Crystal & Space group & System & Theory & Volume [Å³/atom] & measured \\
\hline
NiAs-type cobalt monoarsenide & - & - & DFT (LDA) & 13 & CoAs (Cmcm): volume 13.43 Å³/atom (diffraction) \\
HfSe$_{8}$TiZr$_{2}$ & R3m, No. 160 & at 2 GPa & MACE-MPA-0 (machine-learned potential) & 21 & - \\
Co$_{2}$Ni$_{3}$Si$_{10}$ & I4/mmm, No. 139 & - & WC & 13 & - \\
HfN$_{2}$Ti & P4/mmm, No. 123 & -1% biaxial strain in the (001) plane & PET-OMAD-S (machine-learned potential) & 10 & - \\